EAM (force field) predicts that TiTaW₂Co₁₂ (Amm2) has a cell volume per atom of 12.4 Å3/atom.

revPBE+D3(BJ) predicts that wurtzite AlP (P63mc) has a cell volume per atom of 19.9 Å3/atom.

PET-OMAD-S (machine-learned potential) predicts that CdCu₃S₂Se₂ (P3m1) has a cell volume per atom of 19.8 Å3/atom.

PET-OMAD-S (machine-learned potential) predicts that CO₂ (P6₂22) has a cell volume per atom of 8.1 Å3/atom. When CO2 (Pa-3) is measured, the volume is 14.82 Å³/atom (150 K, diffraction).